Simulation summary

crystal & symmetry & experimental value & method & formation energy per atom [eV atom⁻¹] \\
\hline
Ti$_{4}$AlSi$_{2}$N$_{8}$ & R3m, rhombohedral & - & PBEsol & -1.5 \\
SrGe$_{7}$N$_{10}$ & Pc, monoclinic & - & HSE06 & -0.2 \\
cadmium arsenate & P2$_{1}$/c, monoclinic & Cd3(AsO4)2 (phase not stated): formation enthalpy -1934.3 kJ/mol (298.15 K) & r²SCAN & -1.4 \\
Cu$_{4}$K$_{2}$Si$_{3}$Te$_{9}$ & Im$\bar{3}$, cubic & - & r2SCAN+rVV10 & -0.3 \\
Mo$_{3}$HgSe$_{6}$ & P$\bar{6}$m2, hexagonal & - & r2SCAN+rVV10 & -0.7 \\
aluminum arsenide & - & formation enthalpy -27.8 kcal/mol (298 K) & PBEsol & -0.4 \\
γ-silver(I) iodide & - & formation enthalpy -14.91 kcal/mol (zinc blende (γ)) & r²SCAN & -0.3 \\
RhBe2Al & Fm-3m & - & r²SCAN & -0.4 \\
BiRb$_{2}$SbF$_{8}$ & P2$_{1}$, monoclinic & - & r²SCAN & -2.7 \\
lithium indium selenide & I4$_{1}$/amd, tetragonal & - & r2SCAN+rVV10 & -1.0 \\
WAsS$_{2}$ & P3, trigonal & - & r2SCAN+rVV10 & -0.7 \\
Ag2MoO4 & Fd-3m & formation enthalpy -840.9 kJ/mol & r2SCAN+U & -1.2 \\
YB & P6/mmm, hexagonal & - & r2SCAN+rVV10 & -0.4 \\
Co$_{4}$ZrLu & F$\bar{4}$3m, cubic & - & PBEsol & -0.3 \\
zinc nitride & Ia$\bar{3}$, cubic & formation enthalpy -23 kJ/mol (cubic) & r²SCAN & 0.0 \\
Na2TaWO6 & R-3, #148 & - & r²SCAN & -2.6 \\
lithium superoxide & P$\bar{4}$2$_{1}$m, tetragonal & - & r²SCAN & -0.9 \\
KAsS$_{2}$ & C2/c, monoclinic & - & r2SCAN+rVV10 & -0.7 \\
Tl2SiTe4 & Pnma & - & r2SCAN+rVV10 & -0.2 \\
tungsten sulfoselenide & P$\bar{6}$m2, hexagonal & - & r2SCAN+D4 & -0.8 \\
SnTiCdSe$_{4}$Br$_{2}$ & P3m1, trigonal & - & r2SCAN+rVV10 & -0.9 \\
ZnCdMg$_{2}$Se$_{4}$ & I$\bar{4}$2m, tetragonal & - & r2SCAN+rVV10 & -1.1 \\
Ni$_{2}$FeMnB$_{4}$ & Pm, monoclinic & - & r²SCAN & -0.3 \\
GaRb$_{7}$P$_{8}$O$_{24}$ & P1, triclinic & - & r2SCAN+rVV10 & -2.4 \\